{"compound": "chalcopyrite AgAlTe2", "method": "r2SCAN", "computed direct gap Eg^dir [eV]": 1.69, "observed": "band gap = 2.35 eV"}
{"compound": "Mg4GeSi", "space_group": "R-3m", "method": "HSE06", "computed band-gap energy [eV]": 0.5}